Calculated properties

HfSb [P2_13, no. 198]
functional: DFT (r2SCAN)
highest phonon frequency: 194 cm-1
mean phonon frequency: 126 cm-1
Debye temperature of the mean phonon frequency: 243 K
widest phonon gap: 0 cm-1
zero point energy: 23.5 meV/atom
isochoric specific heat at 298 K: 0.161 J/(g K)

BeSiAsP [Cc]
functional: DFT (r2SCAN)
rms displacement along one axis at 0 K (Be): 0.066 Å
rms displacement along one axis at 0 K (Si): 0.046 Å
rms displacement along one axis at 0 K (As): 0.038 Å
rms displacement along one axis at 0 K (P): 0.046 Å

defect chalcopyrite HgAl2Se4 [I-4], at 600 K
functional: DFT (r2SCAN)
frequency below which heat is carried (50%): 22 cm-1
frequency below which heat is carried (90%): 83 cm-1

farringtonite-type MgCo2(PO4)2
functional: hybrid DFT (HSE06)
electronic permittivity: 2.69
refractive index: 1.64
birefringence: 0.051
reflectance below the gap: 0.059
electronic polarisability: 13.8 Å³ per formula unit

C3H4AgN3 [Pna2_1, no. 33]
functional: DFT (r2SCAN)
powder d: 0.84 pm/V
largest d with pump and harmonic polarised alike: 1.34 pm/V
Miller ratio: 0.082 pm/V

LaYGa2O6 [Pmc2_1, no. 26]
functional: DFT (r2SCAN)
rms displacement at 298 K (Ga, a): 0.059 Å
rms displacement at 298 K (Ga, b): 0.060 Å
rms displacement at 298 K (Ga, c): 0.060 Å
rms displacement at 298 K (O, a): 0.076 Å
rms displacement at 298 K (O, b): 0.075 Å
rms displacement at 298 K (O, c): 0.076 Å

cubic CsPbF3 [Pm-3m]
functional: DFT (r2SCAN)
remark: has imaginary modes
electronic permittivity: 2.84
refractive index: 1.69
birefringence: 0.000
reflectance below the gap: 0.065
electronic polarisability: 10.2 Å³ per formula unit
highest polar longitudinal frequency: 350 cm-1
experiment: refractive index = 1.599 (powder, at 589 nm, grain immersion)

AsOF [P21]
functional: r2SCAN+rVV10 and r2SCAN
strongest Raman line: 501 cm-1
strongest Raman line percent of area: 32
strongest Raman line efficiency: 140 ×10⁻⁹ per cm per sr
total Raman efficiency: 440 ×10⁻⁹ per cm per sr
mean electronic permittivity: 2.88